Calculated properties

Task: estimate the GGA-PBE result for Ti2TaOs2Ir in P-3m1.
Answer: net spin moment 0.0 μB per atom

Q: What does HSE give for Ti2Cs4S7 in C2?
A: The computed energy band gap is 2.3 eV.

Q: What does r2SCAN+rVV10 give for BAsO3 in R3?
A: The ΔH_f is -1.9 eV/atom.

Task: estimate the r²SCAN result for Co3Fe3O12B2 in P21/m.
Answer: maximum atomic magnetic moment μ_max 3.64 μ_B and saturation magnetization 0.00 T

Task: estimate the r²SCAN result for BeCoSi in Imm2.
Answer: G-modulus 128 GPa and Young's modulus E 315 GPa

Q: What does GGA-PBE give for AlMgSiN3 in Cc?
A: The net spin moment is 0.0 μB per atom.

Q: What does HSE give for Au2BaSiS4 in I222?
A: The computed energy band gap is 1.9 eV.

Q: What does r²SCAN give for Ho4In2O9 in C2/m?
A: The ρ is 8.75 g/cm^3.

Task: estimate the the Hubbard-I limit (on PBEsol, with multiplets scaled to measurement) result for Ba2PbCeO6 in I4/m.
Answer: valence state of the f-block ion (Hubbard-I limit) 4 and valence-band-to-f charge-transfer energy in the Hubbard-I approximation 1.9 eV

Q: What does r²SCAN give for PdAs3 in Im-3?
A: The computed energy band gap is 0.0 eV.

Q: What does GGA-PBE give for Al3Ga2CuCe3 in P-62m?
A: The net spin moment is 0.0 μB per atom.

Task: estimate the r²SCAN result for CdBaSb2 in I4/mmm.
Answer: average volume per atom 32 Å3/atom